Computed values

- cubic ordered BeSe$_{0.75}$S$_{0.25}$ (P-43m, cubic), -2% isotropic strain within the (111) plane: GFN1-xTB (tight binding) volume 15.8 A^3/atom
- trigonal ordered GaTe$_{0.5}$Se$_{0.5}$ (P-3m1, trigonal), +1.2% isotropic strain within the (0001) plane: PBE+D3(BJ) E$_{strain}$ 2.054 meV/atom, average in-plane stress (tensile positive) 1.087 GPa
- CdZnS2 (P3m1), +1% uniaxial strain along [0001]: Stillinger-Weber (force field) volume 22.3 A^3/atom
- tetragonal Bi$_2$RuFeO$_6$ (P4/mmm, tetragonal): LDA+U DOS near E$_F$ (about ±0.2 eV) 0.384 states/eV per atom, spin polarization around the Fermi energy -5.47 %, maximum local spin moment 4.102 Bohr magnetons
- B1 lead(II) selenide: MACE-MPA-0 (machine-learned potential) polycrystalline longitudinal sound velocity 3.047 km/s, aggregate shear-wave velocity V$_S$ 1.673 km/s, Debye temperature from elastic constants 178.3 K [expt.: longitudinal speed of sound 3220 m/s (NaCl type), transverse speed of sound 1750 m/s (300 K, ultrasonic pulse-echo), Debye temperature 144 K]
- hexagonal copper scandium oxide (CuScO$_2$) (P6$_3$/mmc, hexagonal), constrained to the CuInO$_2$ lattice: DFT-LDA elastic stiffness constant C$_{33}$ 327.4 GPa, elastic stiffness constant C$_{44}$ 30.62 GPa, ν$_H$ 0.299, polycrystalline longitudinal sound velocity 6.453 km/s, aggregate shear-wave velocity V$_S$ 3.457 km/s, Debye temperature from elastic constants 485.3 K
- nickeline (NiAs) (P63/mmc): PET-OMat-S (machine-learned potential) volume 14.4 A^3/atom [expt.: volume 14.07 Å³/atom (diffraction)]
- wurtzite magnesia, +1% isotropic strain within the (10-10) plane: GGA-PBE (remark: without LO-TO splitting) ω$_{max}$(Γ) 519 cm-1 [expt.: unstrained MgO (rocksalt, Fm-3m): highest zone-centre phonon 396.5 cm⁻¹ (single crystal, 295 K, infrared reflectance)]
- IrPtGeSi (Pm): PET-OMAD-S (machine-learned potential) ΔE$_f$ -0.61 eV atom⁻¹
- YScN2 (P4/mmm), -0.8% uniaxial strain along [110]: optB86b-vdW E$_{strain}$ 0.962 meV/atom, uniaxial tensile stress (negative in compression) -2.784 GPa
- rhombohedral copper chromium disulfide (CuCrS$_2$) (R3m, rhombohedral), +2% isotropic strain within the (0001) plane: GGA-PBEsol lowest ω$_{opt}$(Γ) (< 0 if imaginary) 80.26 cm-1
- monoclinic ordered Sc$_{0.5}$In$_{0.5}$N (Cm, monoclinic), uniaxial strain ε = -3.6% along [100]: GGA-PBEsol lattice parameter a 13.59 angstrom, b lattice parameter 3.271 angstrom, c-axis length 6.509 angstrom, mass density 6.633 g/cm3, mean nearest-neighbour (NN) spacing 2.183 angstrom, shortest In nearest-neighbour distance 2.195 angstrom
- cobalt dibromide (CoBr$_2$), 2D sheet, in-plane ε$_{xx}$ = ε$_{yy}$ = -1.5%: GGA-PBEsol vacuum work function 5.65 eV
- trigonal indium(III) phosphate (InPO$_4$) (P3$_1$21, trigonal): SevenNet-l3i5 (machine-learned potential) volume 14.9 A^3/atom [expt.: InPO4 (Cmcm): volume 11.75 Å³/atom (diffraction)]
- tetragonal InPS$_4$ (I-4, tetragonal): GGA-PBE calculated minimum direct band gap 2.463 eV [expt.: band gap 3.44 eV]
- orthorhombic HfTa$_2$C$_3$ (Immm, orthorhombic), -0.5% isotropic strain within the (001) plane: PET-OMAD-S (machine-learned potential) volume 11.2 A^3/atom
- trigonal ordered MoS$_{1.5}$Se$_{0.5}$ (P3m1, trigonal), uniaxial strain ε = +1% along [1-100]: HSE06@PBE calculated minimum direct band gap 1.896 eV
- La2FeScO6 (P4/mmm), at 3 GPa: GGA-PBEsol (remark: doubtful) maximum local spin moment 2.084 Bohr magnetons
- In2Ga3AlSb6 (P3m1): SevenNet-l3i5 (machine-learned potential) (remark: without LO-TO splitting) ω$_{max}$(Γ) 253 cm-1
- orthorhombic PdAuSn$_8$ (C222, orthorhombic), under 4 GPa: GGA-PBE (remark: doubtful) density of states at the Fermi level 0.441 states/eV per atom
- Si5P6O25 (R-3), +3.6% biaxial strain in the (0001) plane, other dimensions held: HSE06@PBE calculated energy gap 7.03 eV
- Hf2TiNbN4 (Pmmm), -1% biaxial strain in the (100) plane: RPBE DOS near E$_F$ (about ±0.2 eV) 0.376 states/eV per atom
- B6N5P (R3): PET-OMat-S (machine-learned potential) ΔE$_f$ -0.78 eV atom⁻¹
- tetragonal HfZrGe$_2$O$_8$ (I-4, tetragonal): MACE-MPA-0+D3(BJ) (machine-learned potential) bulk modulus B 220 GPa